DFT results

1. ordered Hf₀.₈Ti₀.₂S₂ (space group P-3m1), neutral S vacancy (V_{S}) (site 1 of 5), supercell of 45 atoms: r2SCAN+D3(BJ) calculated max. energy gap near E_F 0.610 eV, calculated energy gap between occupied and unoccupied states 0.000 eV
2. Cl₄H₂O₂Rb₂Se (space group Cmc2₁), neutral H vacancy (V_{H}) (site 1 of 2), supercell of 44 atoms: DFT (LDA) (remark: doubtful) calculated max. energy gap near E_F 1.201 eV
3. Ba₂GeSe₄ (space group P2₁/m), Fe dopant on a Ge site (Fe_{Ge}), on 1 of 4 sublattice sites: SOGGA (remark: doubtful) calculated max. energy gap near E_F 0.293 eV
4. ordered In₀.₈Ga₀.₂As (space group I-4m2), neutral Ga antisite on the In site (Ga_{In}) (site 1 of 2), supercell of 30 atoms: HSE03 calculated max. energy gap near E_F 0.262 eV, calculated energy gap between occupied and unoccupied states 0.262 eV; vs experiment: In0.8Ga0.2As (alloy, F-43m): band gap 0.51 eV (film, 300 K, direct; epitaxial single crystal on (100) GaAs, n = 1e17-1e18 cm-3, electroreflectance)
5. stannite-type CZTSe: hybrid DFT (HSE06) (remark: doubtful) calculated max. energy gap near E_F 0.645 eV; vs experiment: Cu2ZnSnSe4 (I-4): band gap 0.98 eV (powder, diffuse reflectance)
6. BaBiLi (space group P6₃/mmc), Sn dopant on a Bi site (Sn_{Bi}), on 1 of 8 sublattice sites: DFT (r2SCAN) calculated max. energy gap near E_F 0.778 eV, calculated energy gap between occupied and unoccupied states 0.000 eV
7. strontium hafnate (space group Cmcm), Cd dopant on a Sr site (Cd_{Sr}) (8-fold site), on 1 of 8 sublattice sites: DD-RSH-CAM calculated max. energy gap near E_F 6.363 eV, calculated energy gap between occupied and unoccupied states 6.363 eV; vs experiment: undoped SrHfO3 (cubic perovskite, Pm-3m): band gap 6.1 eV
8. pyrite-type palladium pernitride (space group Pa-3), Pt dopant on a Pd site (Pt_{Pd}), on 1 of 16 sublattice sites: hybrid DFT (HSE06) calculated max. energy gap near E_F 0.766 eV, calculated energy gap between occupied and unoccupied states 0.766 eV
9. ilmenite nickel titanate: DD-PBE0 calculated max. energy gap near E_F 2.757 eV, calculated energy gap between occupied and unoccupied states 2.757 eV, highest spin magnetic moment among all atomic sites 1.627 Bohr magnetons; vs experiment: ordered moment 2.25 μB (powder, for Ni, neutron diffraction)
10. ordered In₀.₁₂₅Ga₀.₅Al₀.₃₇₅As (space group Pm): M06-SX calculated max. energy gap near E_F 1.722 eV, calculated energy gap between occupied and unoccupied states 1.722 eV
11. ferroelectric LiTaO3 (space group R3c): hybrid DFT (HSE06) calculated max. energy gap near E_F 5.411 eV, calculated energy gap between occupied and unoccupied states 5.411 eV; vs experiment: band gap 4.6 eV
12. Br₂F₃Tl₅ (space group C2/m), O dopant on a F site (O_{F}) (4-fold site), on 1 of 9 sublattice sites: DSH (remark: doubtful) calculated max. energy gap near E_F 1.957 eV